Computed values

[HSE06@PBE] cubic KTaO₃: calculated Eg^dir = 4.502 eV [experiment: smallest direct gap = 4.35 eV (single crystal, spectroscopic ellipsometry)]
[PBE+D3(BJ)] SiO₂ (space group I4₁/amd, #141): calculated Eg^dir = 6.842 eV [experiment: SiO2 (P42/mnm): optical gap = 8.75 eV (single crystal, 290 K, optical absorption threshold)]
[HSE06@PBE] Pb2Sn4SSe5 (space group Cm), -0.5% uniaxial strain along [001] (remark: doubtful: the step to a band edge, which was taken from another method's bands, may not hold here): calculated Eg^dir = 0.273 eV
[DFT-PBEsol] Sc₃InGaN₅ (space group Cm, #8), biaxial ε∥ = +2.4%, (001) plane: calculated Eg^dir = 1.323 eV
[optB88-vdW] Sn₂PtS₃Se₃ (space group Cm, #8), (001) plane strained biaxially by +2.4%, remaining dimensions unchanged: calculated Eg^dir = 0.735 eV
[GW (G0W0@PBE)] CaMg2Bi2 (space group P-3m1): calculated Eg^dir = 1.105 eV
[GW (G0W0@PBE)] RbAlO₂ (space group Fd3̄m, #227), biaxial ε∥ = +2.4%, (001) plane: calculated Eg^dir = 5.554 eV
[mBJ+SOC] In2AsP (space group P-4m2): calculated Eg^dir = 0.746 eV